Computed values

HISS gives beryllium monosulfide (P4<sub>2</sub>/mnm) a calculated minimum direct energy gap of 5.455 eV. r2SCAN+SOC predicts that Nb2BAs (P63/mmc) has a formation enthalpy of -0.81 eV per atom. DFT-PBEsol gives NaPt<sub>2</sub>S<sub>3</sub> (R-3m) an electron effective mass m* of 0.41 m₀. hybrid DFT (HSE06) gives Al3CuNi2 (Imma) a mean atomic volume of 14.2 Å³ per atom. PBEsol+SOC predicts that MgAg<sub>3</sub> (P6<sub>3</sub>/mmc) has an electronic DOS in a window of about ±0.2 eV centered on the Fermi energy of 0.269 states/eV per atom. hybrid DFT (HSE06) predicts that MgCd<sub>3</sub>S<sub>3</sub>Se (P3m1) (under 3 GPa pressure) has a calculated minimum direct energy gap of 2.104 eV. PET-OMat-S (machine-learned potential) predicts that Ti2AgCu (P4mm) has a mean atomic volume of 15.7 Å³ per atom. DD-RSH-CAM predicts that Tl<sub>6</sub>WO<sub>12</sub> (R-3) (constrained to the Sc<sub>6</sub>WO<sub>12</sub> lattice) has a calculated minimum direct energy gap of 2.855 eV. DFT (r2SCAN) gives ZrWIr<sub>6</sub> (P-6m2) a phonon-limited basal-plane resistivity at room temperature of 11.79 micro-ohm cm, a phonon contribution to the c-axis resistivity at room temperature of 9.806 micro-ohm cm, a dimensionless electron–phonon coupling λ<sub>el</sub>-ph of 0.256 and an electronic mean free path at room temperature of 14.09 nm. hybrid DFT (HSE06) predicts that tritin tetraoxide (P2<sub>1</sub>/c) (uniaxially strained by +2% along [001], zero transverse strain) has a calculated electronic band gap of 2.52 eV. Experimentally, Sn3O4 (P21/c) has a band gap of 2.46 eV (powder, nanostructure, UV-vis diffuse reflectance). DFT (LDA) gives rock-salt indium monophosphide (Fm-3m) (-2.25% strain applied along the [111] axis) a calculated electronic band gap of 0.00 eV. In the lab, unstrained InP (cubic (-43m), F-43m) shows a band gap of 1.35 eV. DFT-PBEsol gives Zr<sub>3</sub>WN<sub>4</sub> (Pmm2) an electronic DOS in a window of about ±0.2 eV centered on the Fermi energy of 0.388 states/eV per atom, a polycrystalline shear modulus in the Voigt-Reuss-Hill approximation of 162.2 GPa, a Young's modulus (Voigt–Reuss–Hill average) of 410.9 GPa, a ν<sub>VRH</sub> of 0.266, a polycrystalline longitudinal sound velocity of 7.314 km s⁻¹ and an isotropic aggregate V<sub>S</sub> of 4.128 km s⁻¹. PET-OMat-S+D3(BJ) (machine-learned potential) gives ScBi<sub>3</sub>Se<sub>6</sub> (R3m) a mean atomic volume of 27.2 Å³ per atom. hybrid DFT (HSE06) predicts that BaPd4O8 (R-3m) (on the lattice of BaNi4O8) (remark: doubtful: a missing or small moment may come from starting with too little spin, or none) has an electronic DOS in a window of about ±0.4 eV centered on the Fermi energy of 0.400 states/eV per atom. DFT (r2SCAN) predicts that YAuOSe (Cmme) has a formation enthalpy of -2.12 eV per atom. MACE-MPA-0 (machine-learned potential) predicts that ZrAgIn2 (P4/mmm) has a formation enthalpy of -0.25 eV per atom. SevenNet-l3i5 (machine-learned potential) predicts that Ba<sub>2</sub>TiMnSe<sub>6</sub> (P-3m1) (biaxial ε<sub>∥</sub> = +0.75%, (0001) plane) (remark: not the ground state) has a strain energy E<sub>s</sub> of 0.613 meV atom⁻¹ and a mean in-plane normal stress in the tension-positive convention of 0.493 GPa. hybrid DFT (HSE06) gives Nb<sub>2</sub>GaAl<sub>3</sub> (R-3m) (constrained to the Hf<sub>2</sub>GaAl<sub>3</sub> lattice) a lowest optical-branch frequency at the BZ center (negative for an imaginary mode) of 61.88 cm⁻¹. SOGGA predicts that LaAgMgIn<sub>4</sub> (P4/mmm) (remark: without LO-TO splitting) has a highest phonon wavenumber at q = 0 (without LO–TO splitting) of 208 cm⁻¹. DFT (r2SCAN) predicts that CsTlCu<sub>2</sub>Br<sub>3</sub>Cl (P1) (biaxial ε<sub>∥</sub> = +1.2%, (001) plane) (remark: without LO-TO splitting) has a highest phonon wavenumber at q = 0 (without LO–TO splitting) of 354 cm⁻¹. hybrid DFT (HSE06) gives ScPtPd2 (P4/mmm) (remark: without LO-TO splitting) a highest phonon wavenumber at q = 0 (without LO–TO splitting) of 206 cm⁻¹. PET-OMAD-S (machine-learned potential) predicts that Cd2AuAg (Fm-3m) has a mean atomic volume of 18.1 Å³ per atom. As measured, it has a volume of 18.35 Å³/atom (diffraction). DFT (LDA) gives Sc<sub>2</sub>RuAl (Fm-3m) a mean atomic volume of 16.7 Å³ per atom. SevenNet-0+D3(BJ) (machine-learned potential) predicts that Rb2LiRhBr6 (P-3m1) has a lowest optical-branch frequency at the BZ center (negative for an imaginary mode) of 29.49 cm⁻¹. DFT-PBEsol predicts that Ra<sub>2</sub>LaFeO<sub>6</sub> (Fm-3m) (remark: not the ground state) has a calculated electronic band gap of 0.53 eV. hybrid DFT (HSE06) gives KInH2 (Cmcm) a calculated electronic band gap of 1.60 eV. r2SCAN0 predicts that AcGaF<sub>6</sub> (R-3m) (under 8 GPa pressure) has a calculated minimum direct energy gap of 10.43 eV. TASK gives SrSnF<sub>6</sub> (Fm-3m) a calculated electronic band gap of 8.37 eV. MACE-MPA-0 (machine-learned potential) predicts that TaMoW6 (P4/mmm) has a lowest optical-branch frequency at the BZ center (negative for an imaginary mode) of 125.8 cm⁻¹. hybrid DFT (HSE06) predicts that Ti<sub>3</sub>Ta<sub>2</sub>NbCu<sub>3</sub>Ru<sub>3</sub> (Cmm2) has an elastic Debye temperature θ<sub>D</sub> of 381.9 K. hybrid DFT (HSE06) predicts that Al<sub>2</sub>Cu<sub>2</sub>S<sub>2</sub>TeSe (Cm) (constrained to the Sc<sub>2</sub>Cu<sub>2</sub>S<sub>2</sub>TeSe lattice) (remark: doubtful: a control may not isolate what it is meant to, or may not be quite as described; without LO-TO splitting) has a highest phonon wavenumber at q = 0 (without LO–TO splitting) of 396 cm⁻¹. PET-OMat-S (machine-learned potential) gives Mo3Pb (Pm-3n) (on the lattice of Mo3Sn) a lowest optical-branch frequency at the BZ center (negative for an imaginary mode) of 84.32 cm⁻¹.